Li2BaSnS4 [I-42m] / HSE06 / calculated energy gap 3.58 eV [experiment: band gap = 3.07 eV (powder)]
1 µm of AlGa3P4, doped to 3e16 cm⁻³ / PBEsol / ΔEf relative to the binaries 3.1 meV atom⁻¹
samarium sesquioxide [R-3c, #167] / r2SCAN / volume 15.9 Å³ per atom [experiment: Sm2O3 (C2/m): volume = 14.97 Å³/atom (diffraction)]
LaMnSi [P4/nmm] / r2SCAN / largest site-resolved magnetic moment 3.64 Bohr magnetons / FM stabilisation energy against the most favourable competing order -146 meV per magnetic atom [experiment: ordered moment = 3.27 μB (powder, for Mn, 1.4 K, neutron diffraction)]
lithium-doped CdTe with a dopant concentration of 10^18.3 cm⁻³, grown at 1000 °C and anion share 0.2 / r2SCAN / log10 p (cm^-3) 18.09 / acceptor level above the valence band maximum 0.0498 eV / log₁₀ solid solubility (cm⁻³) 21.39 / supersaturation expressed as a chemical potential difference -0.716 eV
CsLa3SbTe [Immm, #71], non-spin-polarized / PBE / crystal density 5.22 g/cm3 / cohesive energy of the solid 4.03 eV/atom / N(EF) 0.87 per eV per atom
Si with 45% Ge, doped with 10^20 cm⁻³ Ga, grown at 600 °C / HSE (25% exact exchange in Si, 33% in Ge) defect energies with mass action / log10 p (cm^-3) 20.00 / log₁₀ solid solubility (cm⁻³) 19.62 / supersaturation expressed as a chemical potential difference 0.149 eV
dilithium metasilicate [Cmc2_1, #36] / evGW0 / calculated energy gap 9.28 eV